We ran a Pourbaix diagram (r²SCAN, with tabulated energies of ions and oxides) on O6Pa2Sr (space group C2/c, No. 15) (pH: 7) and found that its Gibbs free energy relative to the stable Pourbaix phases at 1.23 V and pH 7 is 0.00 eV per atom, its fraction of atoms, not counting oxygen and hydrogen, that pass into solution or the gas phase at pH 7 and a potential of 1.23 V is 0.0 % and its volume of O-bearing solid corrosion products normalized to the volume of material consumed (pH 7, 1.23 V) is 0.0.
When CrGaO6V2 (space group R3, No. 146) (pH: 7) is calculated with a Pourbaix diagram (r²SCAN+U, with tabulated energies of ions and oxides), the Gibbs free energy relative to the stable Pourbaix phases at 1.23 V and pH 7 is 0.46 eV per atom, the fraction of atoms, not counting oxygen and hydrogen, that pass into solution or the gas phase at pH 7 and a potential of 1.23 V is 75 % and the volume of O-bearing solid corrosion products normalized to the volume of material consumed (pH 7, 1.23 V) is 0.3.
When caesium tetraiodoaluminate (space group I-4, No. 82) (pH: 7) is calculated with a Pourbaix diagram (r²SCAN+rVV10, with tabulated energies of ions and oxides), the Gibbs free energy relative to the stable Pourbaix phases at 1.23 V and pH 7 is 1.46 eV per atom, the fraction of atoms, not counting oxygen and hydrogen, that pass into solution or the gas phase at pH 7 and a potential of 1.23 V is 83 % and the volume of O-bearing solid corrosion products normalized to the volume of material consumed (pH 7, 1.23 V) is 0.2.
We ran a Pourbaix diagram (r²SCAN, with tabulated energies of ions and oxides) on LuPO4 (space group I41/a) (pH: 7) and found that its Gibbs free energy relative to the stable Pourbaix phases at 1.23 V and pH 7 is 0.02 eV per atom, its fraction of atoms, not counting oxygen and hydrogen, that pass into solution or the gas phase at pH 7 and a potential of 1.23 V is 100 % and its volume of O-bearing solid corrosion products normalized to the volume of material consumed (pH 7, 1.23 V) is 0.0.
When AlNi2Si3 (space group R3m, No. 160) (pH: 7) is calculated with a Pourbaix diagram (r²SCAN, with tabulated energies of ions and oxides), the Gibbs free energy relative to the stable Pourbaix phases at 1.23 V and pH 7 is 6.23 eV per atom, the fraction of atoms, not counting oxygen and hydrogen, that pass into solution or the gas phase at pH 7 and a potential of 1.23 V is 67 % and the volume of O-bearing solid corrosion products normalized to the volume of material consumed (pH 7, 1.23 V) is 1.0.
We ran a Pourbaix diagram (r²SCAN, with tabulated energies of ions and oxides) on Ni6Ge2P (space group P-62m) (pH: 7) and found that its Gibbs free energy relative to the stable Pourbaix phases at 1.23 V and pH 7 is 3.44 eV per atom, its fraction of atoms, not counting oxygen and hydrogen, that pass into solution or the gas phase at pH 7 and a potential of 1.23 V is 100 % and its volume of O-bearing solid corrosion products normalized to the volume of material consumed (pH 7, 1.23 V) is 0.0.
When gamma-ferrous orthosilicate (pH: 7) is calculated with a Pourbaix diagram (r²SCAN+U, with tabulated energies of ions and oxides), the Gibbs free energy relative to the stable Pourbaix phases at 1.23 V and pH 7 is 0.34 eV per atom, the fraction of atoms, not counting oxygen and hydrogen, that pass into solution or the gas phase at pH 7 and a potential of 1.23 V is 33 % and the volume of O-bearing solid corrosion products normalized to the volume of material consumed (pH 7, 1.23 V) is 0.7.